First-principles data

According to DFT (PBEsol), tetragonal Fe7Pd (I4/mmm) has an elastic constant C13 of 146.4 GPa, an elastic constant C33 of 253.4 GPa, an elastic constant C44 of 113.0 GPa, a largest spin moment on one atom of 2.672 μB, a Poisson's ratio (Hill average) of 0.302 and a longitudinal speed of sound in a polycrystal of 5.684 km/s.
At the DFT (PBEsol) level, Ca2Ir3As4 (P4mm) shows an energy of formation of -0.6 eV/atom.
According to DFT (PBEsol), trigonal In3Ga3N5As (P3m1) has a volume of 15 Å³/atom.
At the PBEsol+DMFT level, trigonal VWZn (P3m1) shows a largest lasting moment of a d shell in the paramagnet of 0.289 μB, a largest instantaneous moment of a d shell of 1.883 μB and a mass enhancement of the quasiparticles of 1.195.
According to r2SCAN meta-GGA, hexagonal Y6CoBiSb (P-6) (+1% biaxial strain in the (10-10) plane) has a volume of 28 Å³/atom.
According to HSE06 hybrid DFT, tetragonal Co2NiPd (P4/nmm) (on the lattice of Co2PtPd) has a net moment of 1.2 μB/atom.
At the MS2 level, NiAs-type NbS (at 2.5 GPa) shows a volume of 15 Å³/atom. Experimentally, NbS (P63/mmc) at ambient pressure has a volume of 15.42 Å³/atom (diffraction).
According to DFT-LDA, Pd6Cu2B (Fm-3m) (remark: doubtful: it includes the strain energy of another functional's geometry) has an energy of formation of -0.1 eV/atom.
At the HSE06 hybrid DFT level, hexagonal CaAl2Bi2 (P6_3/mmc) shows a calculated smallest direct gap of 0.153 eV, a shear modulus (Hill average) of 26.59 GPa, a Young's modulus (Hill average) of 66.08 GPa, an elastic constant C11 of 82.28 GPa, an elastic constant C12 of 26.00 GPa and an elastic constant C13 of 24.26 GPa.
At the PET-OMat-S (machine-learned potential) level, orthorhombic Ti3Ag3Au (Cmmm) (-2.4% biaxial strain in the (010) plane) shows a volume of 17 Å³/atom.
At the r2SCAN meta-GGA level, D0a NbPt3 shows a lattice constant a of 4.592 Å, a lattice constant b of 5.572 Å, a lattice constant c of 4.897 Å, a density of 17.98 g/cm³ and a mean distance to the nearest neighbour of 2.780 Å. Experiment gives it a = 4.564, b = 5.534 Å (cell quoted from ICSD 645212, on the paper's own axes).
At the TPSS level, hexagonal LaNiIn (P-62m) (remark: doubtful: it includes the strain energy of another functional's geometry) shows an energy of formation of -0.4 eV/atom.
According to MS-B86bl, Ba2LaTaO6 (C2/m) (+0.5% uniaxial strain along [100]) has a calculated band gap of 3.9 eV.
According to PBEsol+D3(BJ), hexagonal SrCu (P6_3/mmc) has a calculated band gap of 0.0 eV.
At the r2SCAN meta-GGA level, hexagonal SrAuBi (P-6m2) shows a density of states within about 0.2 eV of the Fermi level of 0.223 states/eV per atom, a mean Fermi velocity of 3.918 10⁵ m/s, a shear modulus (Hill average) of 19.74 GPa, a Young's modulus (Hill average) of 51.97 GPa, an elastic constant C11 of 105.6 GPa and an elastic constant C12 of 63.90 GPa.
According to DFT (PBEsol), tetragonal Ag12CuIn3 (P4/mmm) (+2.4% uniaxial strain along [110]) has a volume of 17 Å³/atom.
At the DFT-LDA level, δ-TiH2 (Fm-3m) (-1% uniaxial strain along [110]) shows a volume of 7 Å³/atom. As measured, unstrained TiH2 (Fm-3m) has a volume of 7.25 Å³/atom (diffraction).
According to LDA (VWN), tetragonal Re3Ge (I4/mmm) (on the lattice of Mn3Ge) has a density of states within about 0.2 eV of the Fermi level of 0.821 states/eV per atom and a mean Fermi velocity of 5.333 10⁵ m/s.
At the r2SCAN+D3(BJ) level, hexagonal ordered GaTe0.5Se0.5 (P6_3mc) (+0.8% biaxial strain in the (0001) plane) shows an energy relative to the unstrained cell of 1.060 meV/atom and a mean in-plane stress, positive in tension of 0.844 GPa.
At the DFT-LDA level, Al5GaP5As (Pmm2) (+6.75% shear strain between [001] and [010]) shows a hole mass (harmonic mean over directions) of 0.304 m_e.
At the DFT (PBEsol) level, tetragonal ScTiNi2 (P4/mmm) shows a lattice constant a of 3.020 Å, a lattice constant c of 6.264 Å, a density of 6.112 g/cm³ and a mean distance to the nearest neighbour of 2.588 Å.
At the HSE12s level, In2Ga2P3As (R3m) shows a calculated band gap of 1.4 eV.
At the r2SCAN meta-GGA level, orthorhombic InAl2B2BiSb4 (Imm2) shows a density of 5.703 g/cm³, a mean distance to the nearest neighbour of 2.467 Å, a lattice constant a of 4.124 Å, a lattice constant b of 21.45 Å, a lattice constant c of 5.836 Å and a mean distance from the Bi site to its 4 nearest neighbours of 2.760 Å.
At the HSE03 level, monoclinic CuAl2S3I (Cm) (+4.5% uniaxial strain along [100]) shows a calculated smallest direct gap of 2.554 eV.
At the mBEEF level, TiCo4Cu (F-43m) (on the lattice of TiCo4Pt) (remark: doubtful) shows a net moment of 0.9 μB/atom.
At the r2SCAN meta-GGA level, cubic Pu4BiAs3 (Pm-3m) shows an energy of formation of -1.2 eV/atom.
At the HSE06 hybrid DFT level, Zr3Bi2Sn (Cmcm) shows a volume of 25 Å³/atom.
According to PBEsol+DMFT, tetragonal VHg2 (I4/mmm) has a calculated band gap of 0.0 eV.
At the PET-OMat-S (machine-learned potential) level, tetragonal VFe6Ni7 (P4/mmm) shows a volume of 11 Å³/atom.
According to SevenNet-0 (machine-learned potential), tetragonal Co2Pt3Ni2 (I4mm) has an energy of formation of 0.0 eV/atom.
At the PET-MAD-S 1.6 (machine-learned potential) level, CaPbSn2O6 (Pmm2) (at 3 GPa) shows a volume of 13 Å³/atom.
At the GLLB-SC level, ZnS (P3m1) (-0.8% biaxial strain in the (11-20) plane) shows a calculated band gap of 3.7 eV. Experimentally, unstrained ZnS (phase not stated) has a band gap of 3.68 eV (bulk, approximate value).